First-principles data

Within DFT (LDA), VCoSi (F-43m) is found to have an atomic volume of 13 Å³ per atom. When VCoSi (Pnma) is measured, the volume is 12.23 Å³/atom (293 K, diffraction).
Within MACE-MPA-0 (machine-learned potential), InScAl3N5 (R3m) is found to have an atomic volume of 12 Å³ per atom.
AlPO$_{4}$ (aluminum phosphate) (I-4) was studied in r2SCAN+D4, where its atomic volume equals 15 Å³ per atom. As measured, AlPO4 (I-4) has a volume of 12.94 Å³/atom (diffraction).
RhAsTe (Pca2$_{1}$) was studied in DFT-r2SCAN, where its atomic volume equals 20 Å³ per atom.
Within PET-OMat-S (machine-learned potential), Au$_{9}$PtNi$_{2}$ (C2/m) is found to have an atomic volume of 17 Å³ per atom.
BaSiF$_{6}$ (barium hexafluorosilicate) (Fm-3m) was studied in AM05, where its atomic volume equals 20 Å³ per atom. In experiments on BaSiF6 (R-3m), the volume is 13.08 Å³/atom (diffraction).
Ag$_{3}$PtTa$_{2}$ (R-3m) was studied in DFT-HSE06, where its atomic volume equals 17 Å³ per atom.
TaSbAs (P1) was studied in PET-MAD-S 1.6 (machine-learned potential), where its atomic volume equals 20 Å³ per atom.
Within DFT (LDA), FeSi (iron monosilicide) (Pm-3m) is found to have an atomic volume of 10 Å³ per atom.
Mg$_{5}$Be$_{3}$S$_{6}$Se$_{2}$ (P3m1) was studied in DFT-PBEsol, where its atomic volume equals 20 Å³ per atom.
Within rigid-ion Morse (force field), CaSnO3 (Cmcm) is found to have an atomic volume of 12 Å³ per atom. Experiment gives CaSnO3 (Pm-3m) a volume of 10.97 Å³/atom (diffraction).
Cu2ZnSiS2Se2 (Fmm2) (at 6 GPa) was studied in SevenNet-l3i5 (machine-learned potential), where its atomic volume equals 19 Å³ per atom.
Within PET-OMAD-S (machine-learned potential), Ir$_{4}$AlSc$_{3}$ (Im-3m) is found to have an atomic volume of 15 Å³ per atom.
Within DFT (LDA), CuCsSe (Cmcm) ([100] axis strained uniaxially by -1.2%) is found to have an atomic volume of 33 Å³ per atom.
Al$_{2}$Ga$_{2}$NSb$_{3}$ (R3m) was studied in PET-OMat-S (machine-learned potential), where its atomic volume equals 25 Å³ per atom.
dhcp copper was studied in DFT-PBEsol, where its atomic volume equals 11 Å³ per atom. As measured, Cu (Fm-3m) has a volume of 11.58 Å³/atom (diffraction).